DFT results

Substitutional Sb on the Sn site in SnO (#29) (1 in 16) was studied in HSE06 hybrid DFT, where its theoretical widest band gap in the vicinity of the Fermi level equals 2.038 eV and its theoretical electronic gap between occupied and empty levels equals 0.000 eV. As measured, undoped SnO (P4/nmm) has a band gap of 0.7 eV.